Simulation summary

zinc blende SiGe by PET-MAD-S 1.6 (machine-learned potential) → VRH shear modulus G 47.42 GPa, isotropic Young's modulus in the Voigt–Reuss–Hill (VRH) scheme 118.3 GPa, ΔE (vs. I-4m2 phase) 5.50 meV/atom, Poisson's ratio (Hill) 0.247, Vickers hardness (empirical model) 7.161 GPa, polycrystalline P-wave velocity 6.013 km s⁻¹
tetragonal WO3 in P4/nmm, #129 by BLYP → VRH shear modulus G 82.97 GPa, isotropic Young's modulus in the Voigt–Reuss–Hill (VRH) scheme 206.3 GPa, C11 317.7 GPa, C12 178.2 GPa, C13 75.01 GPa
ZrMoS4 in P-6m2, #187 by PBE+D3(BJ) → VRH shear modulus G 23.50 GPa, isotropic Young's modulus in the Voigt–Reuss–Hill (VRH) scheme 61.20 GPa, C11 159.4 GPa, C12 70.37 GPa, C13 9.35 GPa, C33 55.86 GPa
Cd4SeS3 in P-43m by PET-OMat-S (machine-learned potential) → VRH shear modulus G 17.34 GPa, isotropic Young's modulus in the Voigt–Reuss–Hill (VRH) scheme 46.67 GPa, C11 63.86 GPa, C12 43.72 GPa, C44 24.95 GPa, Poisson's ratio (Hill) 0.346
Ta5P6 in P63/mcm by SevenNet-0 (machine-learned potential) → VRH shear modulus G 31.56 GPa, isotropic Young's modulus in the Voigt–Reuss–Hill (VRH) scheme 87.55 GPa, C11 183.2 GPa, C12 125.6 GPa, C13 114.6 GPa, C33 128.6 GPa
InAlO3 in R3m, #160 by SevenNet-0 (machine-learned potential) → VRH shear modulus G 76.85 GPa, isotropic Young's modulus in the Voigt–Reuss–Hill (VRH) scheme 201.6 GPa, C11 272.1 GPa, C12 144.2 GPa, C13 122.7 GPa, C33 283.9 GPa
Al3P2As in I-4m2 by GFN1-xTB (tight binding) → VRH shear modulus G 34.80 GPa, isotropic Young's modulus in the Voigt–Reuss–Hill (VRH) scheme 89.41 GPa, C11 123.9 GPa, C12 29.94 GPa, C13 53.91 GPa, C33 98.98 GPa
HfSSe in P3m1 by PBE+D3(BJ) → VRH shear modulus G 27.36 GPa, isotropic Young's modulus in the Voigt–Reuss–Hill (VRH) scheme 66.26 GPa, C11 132.3 GPa, C12 25.56 GPa, C13 8.65 GPa
Sn3S2Se4 in Cm, #8 by PET-OMat-S+D3(BJ) (machine-learned potential) → VRH shear modulus G 18.62 GPa, isotropic Young's modulus in the Voigt–Reuss–Hill (VRH) scheme 47.42 GPa, energy measured from that of the C2/m ordering with an unlike-pair fraction of 56% 3.237 meV/atom, Poisson's ratio (Hill) 0.274
CsKCdSe2 in P-4m2, #115 by vdW-DF-C09 → VRH shear modulus G 6.97 GPa, isotropic Young's modulus in the Voigt–Reuss–Hill (VRH) scheme 19.28 GPa, C11 36.04 GPa, C12 21.15 GPa, C13 21.12 GPa
MgGeN2 in R3m, #160 by PET-OMAD-S (machine-learned potential) → VRH shear modulus G 66.73 GPa, isotropic Young's modulus in the Voigt–Reuss–Hill (VRH) scheme 172.2 GPa, C11 249.4 GPa, C12 97.94 GPa, C13 61.03 GPa, C33 293.2 GPa
BaZrS3 in Pnma, #62, in the BaZrSe3 lattice by DFT-PBEsol → VRH shear modulus G 20.93 GPa, isotropic Young's modulus in the Voigt–Reuss–Hill (VRH) scheme 50.54 GPa, Poisson's ratio (Hill) 0.207, polycrystalline P-wave velocity 3.727 km s⁻¹, polycrystalline transverse sound velocity 2.264 km s⁻¹ [measured: unstrained BaZrS3 (Pnma): Young's modulus 84.2 GPa (single crystal, nanoindentation)]
YBaCuRuO5 in P4mm, #99 by MACE-MPA-0 (machine-learned potential) → VRH shear modulus G 45.40 GPa, isotropic Young's modulus in the Voigt–Reuss–Hill (VRH) scheme 119.7 GPa, C11 252.5 GPa, C12 146.3 GPa, C13 59.79 GPa, C33 104.3 GPa
HfPtSe4 in P2/m, #10 by PBE+D3(BJ) → VRH shear modulus G 22.69 GPa, isotropic Young's modulus in the Voigt–Reuss–Hill (VRH) scheme 57.01 GPa
Mg3Sb2 in P-3m1, #164, in the Mg3Bi2 lattice by DFT (LDA) → VRH shear modulus G 13.20 GPa, isotropic Young's modulus in the Voigt–Reuss–Hill (VRH) scheme 35.14 GPa, C11 66.34 GPa, C12 30.56 GPa, C13 14.01 GPa, C33 64.48 GPa [measured: unstrained Mg3Sb2 (P-3m1): shear modulus 15.7 GPa (resonant ultrasound spectroscopy), Young's modulus 41 GPa (approximate value)]
Sn3Ge3Si2 in P3m1 by SevenNet-0 (machine-learned potential) → VRH shear modulus G 14.03 GPa, isotropic Young's modulus in the Voigt–Reuss–Hill (VRH) scheme 38.34 GPa, C11 64.40 GPa, C12 37.22 GPa, C13 37.02 GPa, C33 81.82 GPa